Crystal  Space group  System  experiment  Functional  Result
Mo2TiC2(011)  Cmcm  -  -  DFT (r2SCAN)  surface energy 2.59 J/m²
TmAcSc2O6  Pmc21  -  -  DFT (r2SCAN)  shear modulus 84 GPa; Young's modulus 216 GPa
B2PN  I-42d  temperature: 300, grain: 20  -  Boltzmann equation in r2SCAN  mean lattice thermal conductivity at 300 K by the Boltzmann equation in r2SCAN 178.57 W/(m K); lattice thermal conductivity in its worst direction at 300 K by the Boltzmann equation in r2SCAN 165.48 W/(m K); ratio of the best direction's lattice thermal conductivity to the worst's at 300 K by the Boltzmann equation in r2SCAN 1.12; mean width of the phonons, as a share of their frequency, at 300 K by the Boltzmann equation in r2SCAN 0.16 %; share of the lattice thermal conductivity that is tunnelling between modes at 300 K by the Boltzmann equation in r2SCAN 0.23 %; mean lattice thermal conductivity in r2SCAN at 300 K in grains of 20 nm 23.1 W/(m K)
GaTi3C4  Pm-3m  -  -  DFT (r2SCAN)  net moment 0.00 μB per atom
KLaMn2O6  Fm-3m  -  -  r2SCAN+U  density 5.84 g/cm³; energy above competing phases 69 meV/atom
MoO3  P6_3/m  -  -  DFT (r2SCAN)  net moment 0.00 μB per atom
LaOBr(001)  P4/nmm  -  -  DFT (r2SCAN)  surface energy 0.09 J/m²
Ti4N5(100)  I4/m  -  -  DFT (r2SCAN)  surface energy 1.47 J/m²
Ir3Si4  Pnma  -  -  DFT (r2SCAN)  energy of formation -0.71 eV per atom
CdZnSi2P4  I-4  -  -  hybrid DFT (HSE06)  lattice thermal conductivity along a at 300 K by the Boltzmann equation in HSE06 16.40 W/(m K); lattice thermal conductivity along b at 300 K by the Boltzmann equation in HSE06 16.40 W/(m K); lattice thermal conductivity along c at 300 K by the Boltzmann equation in HSE06 15.57 W/(m K); free path beyond which half of the heat is carried at 300 K by the Boltzmann equation in HSE06 449.2 nm; mean lattice thermal conductivity with one isotope of each element at 300 K by the Boltzmann equation in HSE06 16.68 W/(m K); share of the heat-carrying phonons' scattering that is by four-phonon collisions at 300 K by the Boltzmann equation in HSE06 6.8 %
BSO4F  P3  -  -  GW (G₀W₀@r2SCAN)  theoretical band gap 11.32 eV
Al4Mn3Ge2  C2  -  -  DFT (r2SCAN)  largest atomic moment 2.94 μB; magnetisation 0.00 T; size of the spin polarisation at Fermi level 0.00 %; lead of parallel spins over the best other order -120 meV per magnetic atom
β-Y2Si2O7  C2/m  temperature: 300  thermal conductivity = 6.5 W/(m K) (polycrystal, 295 K, TDTR on single grains)  Boltzmann equation in the hybrid HSE06  mean lattice thermal conductivity at 300 K by the Boltzmann equation in HSE06 9.41 W/(m K); lattice thermal conductivity in its worst direction at 300 K by the Boltzmann equation in HSE06 7.25 W/(m K); ratio of the best direction's lattice thermal conductivity to the worst's at 300 K by the Boltzmann equation in HSE06 1.58; mean width of the phonons, as a share of their frequency, at 300 K by the Boltzmann equation in HSE06 1.60 %; share of the lattice thermal conductivity that is tunnelling between modes at 300 K by the Boltzmann equation in HSE06 3.03 %
Ga8CuSc2  P4/mmm  -  -  DFT (r2SCAN)  shear modulus 37 GPa; Young's modulus 97 GPa
Nb4Sr2BaO8Te  P2_1/m  temperature: 300  -  DFT (r2SCAN)  lattice thermal conductivity in its best direction at 300 K by the Boltzmann equation in r2SCAN 11.32 W/(m K); mean lattice thermal conductivity with one isotope of each element at 300 K by the Boltzmann equation in r2SCAN 8.03 W/(m K); share of the heat-carrying phonons' scattering that is by four-phonon collisions at 300 K by the Boltzmann equation in r2SCAN 4.9 %; free path beyond which half of the heat is carried at 300 K by the Boltzmann equation in r2SCAN 20.2 nm; lattice thermal conductivity along a at 300 K by the Boltzmann equation in r2SCAN 11.32 W/(m K); lattice thermal conductivity along b at 300 K by the Boltzmann equation in r2SCAN 11.23 W/(m K)
Ca2ZrN2  R-3m  -  -  r2SCAN+rVV10  least plasma energy over polarisations 1.31 eV; ratio of the second-greatest to the greatest of the three principal plasma energies 1; share of sunlight that a flat surface absorbs 54 %; transmittance of daylight through a film 10 nm thick 64 %; plasmonic quality −ε1/ε2 at 1064 nm 1.19; reflectance at 1064 nm 65 %